According to r2SCAN+rVV10, Ge4SSeTe2 (Pm) has an a-axis length of 4.641 Å, a unit cell dimension b of 3.927 Å, a lattice constant c of 11.15 Å, a ρ of 5.365 g/cm^3, a mean nearest-neighbour distance of 2.593 Å and an angle β between the conventional lattice vectors a and c of 90.47 deg. At the GGA-PBE level, YLuSi$_2$O$_7$ (C2) shows an a-axis length of 6.867 Å, a unit cell dimension b of 8.998 Å, a lattice constant c of 4.779 Å, a ρ of 4.968 g/cm^3, a mean nearest-neighbour distance of 1.752 Å and an angle β between the conventional lattice vectors a and c of 102.0 deg. According to GGA-PBEsol, a freestanding sheet of gallium telluride (GaTe) has an a-axis length of 4.052 Å, a mean nearest-neighbour distance of 2.551 Å, a vertical height h between the lowest and highest atoms of 4.988 Å, a shortest Ga nearest-neighbour distance of 2.437 Å and a maximum first-shell Ga–neighbour separation r$_{max}$ of 2.664 Å. According to GGA-PBE, SnGe$_3$O$_8$ (C2/m) (+1% biaxial strain in the (001) plane) has an a-axis length of 9.192 Å, a unit cell dimension b of 6.063 Å, a lattice constant c of 4.533 Å, a ρ of 6.108 g/cm^3, a mean nearest-neighbour distance of 1.934 Å and a shortest O nearest-neighbour distance of 1.907 Å. At the GGA-PBE level, Ni2AgSn (Fm-3m) shows an a-axis length of 6.192 Å, a ρ of 9.623 g/cm^3, a mean nearest-neighbour distance of 2.681 Å, a shortest Sn nearest-neighbour distance of 2.681 Å and a maximum first-shell Sn–neighbour separation r$_{max}$ of 2.681 Å. At the GGA-PBEsol level, PbGe$_2$SiO$_8$ (P3m1) shows an a-axis length of 5.708 Å, a lattice constant c of 9.544 Å, a ρ of 3.135 g/cm^3 and a mean nearest-neighbour distance of 1.700 Å. According to GGA-PBEsol, SbGaS$_3$ (R3c) (at 0.5 GPa) has an a-axis length of 6.627 Å, a lattice constant c of 16.86 Å, a ρ of 4.471 g/cm^3 and an average distance from the Sb site to its 6 nearest neighbors of 2.736 Å. According to DFT-LDA, orthorhombic perovskite barium titanate (+3% biaxial strain in the (001) plane) has an a-axis length of 4.053 Å, a unit cell dimension b of 5.773 Å, a lattice constant c of 5.538 Å, a ρ of 5.977 g/cm^3, a mean nearest-neighbour distance of 2.065 Å and a shortest O nearest-neighbour distance of 1.863 Å. Experiment gives BaTiO3 (Amm2) a = 3.984, b = 5.674, c = 5.692 Å (diffraction, on the paper's own axes). Experiment gives unstrained BaTiO3 (phase not stated) a density of 6.02 g/cm³ (with 0.45 wt% Fe2O3). At the GGA-PBEsol level, Ba2FeSnO6 (P4/mmm, No. 123) shows an a-axis length of 4.053 Å, a lattice constant c of 7.977 Å, a ρ of 6.910 g/cm^3, a mean nearest-neighbour distance of 2.126 Å and a shortest Sn–X distance (X any atom) of 2.026 Å. According to GGA-PBE, Al$_2$PSb (R3m) has an a-axis length of 4.140 Å, a lattice constant c of 20.40 Å, a ρ of 3.400 g/cm^3, a mean nearest-neighbour distance of 2.468 Å, a shortest Sb nearest-neighbour distance of 2.608 Å and a maximum first-shell Sb–neighbour separation r$_{max}$ of 2.679 Å. At the GGA-PBE level, CoCu$_2$Au$_3$In$_6$ (P2/m) shows an a-axis length of 5.474 Å, a unit cell dimension b of 9.341 Å, a lattice constant c of 5.618 Å, a ρ of 9.608 g/cm^3, a mean nearest-neighbour distance of 2.732 Å and an angle β between the conventional lattice vectors a and c of 118.1 deg. According to GGA-PBEsol, NiMoSi (P$\bar{6}$2m) (at 3 GPa) has an a-axis length of 7.042 Å, a lattice constant c of 2.650 Å, a ρ of 7.998 g/cm^3, a mean nearest-neighbour distance of 2.516 Å and an average distance from the Ni site to its 11 nearest neighbors of 2.647 Å. According to GGA-PBEsol, WRuO$_4$ (P$\bar{4}$2$_1$m) has an a-axis length of 4.763 Å, a lattice constant c of 5.681 Å, a ρ of 8.990 g/cm^3 and a mean nearest-neighbour distance of 1.938 Å. At the GGA-PBE level, V$_2$CN (P4/mmm) (-1.6% biaxial strain in the (110) plane) shows an a-axis length of 2.913 Å, a lattice constant c of 4.074 Å, a ρ of 6.147 g/cm^3, a mean nearest-neighbour distance of 2.035 Å, a shortest N nearest-neighbour distance of 2.035 Å and a maximum first-shell N–neighbour separation r$_{max}$ of 2.084 Å. At the GGA-PBEsol level, Cd$_2$Hg$_2$STe$_3$ (Pm) (-1.2% biaxial strain in the (100) plane) shows an a-axis length of 6.425 Å, a unit cell dimension b of 4.442 Å, a lattice constant c of 8.911 Å, a ρ of 6.797 g/cm^3, a mean nearest-neighbour distance of 2.672 Å and a shortest Hg nearest-neighbour distance of 2.570 Å. According to GGA-PBEsol, Ge$_3$Si$_3$N$_8$ (C2) (-1% uniaxial strain along [001]) has an a-axis length of 9.337 Å, a unit cell dimension b of 6.660 Å, a lattice constant c of 6.512 Å, a ρ of 4.728 g/cm^3, a mean nearest-neighbour distance of 1.761 Å and a shortest Ge nearest-neighbour distance of 1.831 Å. At the r²SCAN level, Ge2Sb2Te5 (Cm) (+1.5% uniaxial strain along [001]) shows an a-axis length of 13.71 Å, a unit cell dimension b of 6.083 Å, a lattice constant c of 9.719 Å, a ρ of 5.899 g/cm^3, a mean nearest-neighbour distance of 2.819 Å and a shortest Te nearest-neighbour distance of 2.709 Å. In the lab, unstrained Ge2Sb2Te5 (trigonal, P-3m1) shows a density of 6.441 g/cm³ (X-ray density). At the GGA-PBEsol level, In$_2$GaAlO$_6$ (Cm) (+4.5% biaxial strain in the (001) plane) shows an a-axis length of 12.68 Å, a unit cell dimension b of 3.267 Å, a lattice constant c of 6.193 Å, a ρ of 5.705 g/cm^3, a mean nearest-neighbour distance of 1.960 Å and a shortest In nearest-neighbour distance of 2.006 Å. According to GGA-PBE, Sn5S2SeTe2 (I4mm) (at 1.5 GPa) has an a-axis length of 4.293 Å, a lattice constant c of 31.04 Å, a ρ of 5.759 g/cm^3, a mean nearest-neighbour distance of 2.832 Å, a shortest Te nearest-neighbour distance of 3.008 Å and a maximum first-shell Te–neighbour separation r$_{max}$ of 3.386 Å. At the GGA-PBEsol level, α-lithium nitride shows an a-axis length of 3.609 Å, a lattice constant c of 3.849 Å, a ρ of 1.332 g/cm^3, a mean nearest-neighbour distance of 2.004 Å, a shortest Li nearest-neighbour distance of 1.925 Å and a maximum first-shell Li–neighbour separation r$_{max}$ of 2.084 Å. When Li3N (P6/mmm) is measured, a = 3.648, c = 3.875 Å (293 K, powder X-ray diffraction) and the density is 1.27 g/cm³ (hexagonal, 298 K). According to rev-vdW-DF2, SnZnO2 (Pm) (at 1 GPa) has an a-axis length of 4.455 Å, a unit cell dimension b of 3.307 Å, a lattice constant c of 5.252 Å, a ρ of 5.076 g/cm^3, a mean nearest-neighbour distance of 1.957 Å and a shortest O nearest-neighbour distance of 1.910 Å. According to DFT-LDA, Pb2ZrTiO6 (Amm2) (+1% uniaxial strain along [100]) has an a-axis length of 4.026 Å, a unit cell dimension b of 7.933 Å, a lattice constant c of 8.206 Å, a ρ of 8.231 g/cm^3, a mean nearest-neighbour distance of 2.028 Å and a shortest Zr nearest-neighbour distance of 1.972 Å. At the GGA-PBE level, Ni$_2$CuSn (F$\bar{4}$3m) shows an a-axis length of 6.005 Å, a ρ of 9.193 g/cm^3, a mean nearest-neighbour distance of 2.600 Å, a shortest Ni nearest-neighbour distance of 2.600 Å and a maximum first-shell Ni–neighbour separation r$_{max}$ of 2.600 Å. At the GGA-PBE level, TmFe2Co4Sn6 (Immm, No. 71) shows an a-axis length of 5.471 Å, a unit cell dimension b of 8.725 Å and a lattice constant c of 9.192 Å. According to GGA-PBE, HoNi8Ge3 (C2/c) has an a-axis length of 6.433 Å, a unit cell dimension b of 13.93 Å, a lattice constant c of 7.570 Å and an angle β between the conventional lattice vectors a and c of 113.8 deg. According to GGA-PBE, gray antimony (Sb) (+1.5% uniaxial strain along [0001]) has an a-axis length of 4.366 Å, a lattice constant c of 11.66 Å, a ρ of 6.302 g/cm^3, a mean nearest-neighbour distance of 2.951 Å, a shortest Sb nearest-neighbour distance of 2.951 Å and a maximum first-shell Sb–neighbour separation r$_{max}$ of 2.951 Å. In experiments on unstrained Sb (A7, R-3m), the density is 6.62 g/cm³. In experiments on unstrained Sb (trigonal, R-3m), a = 4.307, c = 11.273 Å. According to GGA-PBE, Cu$_3$Al$_3$N$_2$F$_6$ (P$\bar{4}$m2) (at 4 GPa) has an a-axis length of 3.906 Å, a lattice constant c of 9.576 Å, a ρ of 4.700 g/cm^3, a mean nearest-neighbour distance of 1.948 Å, a shortest Cu nearest-neighbour distance of 2.112 Å and a maximum first-shell Cu–neighbour separation r$_{max}$ of 2.184 Å. According to r2SCAN+D3(BJ), NbMo$_3$S$_8$ (Pmm2) has an a-axis length of 3.215 Å, a unit cell dimension b of 12.16 Å, a lattice constant c of 5.570 Å, a ρ of 4.858 g/cm^3, a mean nearest-neighbour distance of 2.410 Å and a shortest Mo nearest-neighbour distance of 2.404 Å. At the rev-vdW-DF2 level, GeSn$_2$C$_2$ (Imm2) shows an a-axis length of 2.991 Å, a unit cell dimension b of 3.006 Å, a lattice constant c of 39.07 Å, a ρ of 6.316 g/cm^3, a mean nearest-neighbour distance of 2.131 Å and a shortest C nearest-neighbour distance of 1.702 Å. At the GGA-PBE level, Nb$_3$VCN$_3$ (Pmm2) (+2% uniaxial strain along [010]) shows an a-axis length of 3.076 Å, a unit cell dimension b of 4.462 Å, a lattice constant c of 6.181 Å, a ρ of 7.512 g/cm^3, a mean nearest-neighbour distance of 2.144 Å and a shortest Nb nearest-neighbour distance of 2.145 Å. At the GGA-PBE level, tungsten phosphide (WP) (P$\bar{6}$m2) (-2% uniaxial strain along [11-20]) shows an a-axis length of 3.244 Å, a lattice constant c of 3.229 Å, a ρ of 12.28 g/cm^3, a mean nearest-neighbour distance of 2.460 Å, a shortest W nearest-neighbour distance of 2.460 Å and a maximum first-shell W–neighbour separation r$_{max}$ of 2.471 Å. Experiment gives unstrained WP (MnP-type, Pnma) a density of 12.3 g/cm³. At the GGA-PBE level, GeSi7 (P-43m) (+2% uniaxial strain along [111]) shows an a-axis length of 5.524 Å, a ρ of 2.653 g/cm^3, a mean nearest-neighbour distance of 2.381 Å, a shortest Ge nearest-neighbour distance of 2.414 Å, a maximum first-shell Ge–neighbour separation r$_{max}$ of 2.439 Å and a mean transverse strain ε$_{trans}$ of -0.314 %.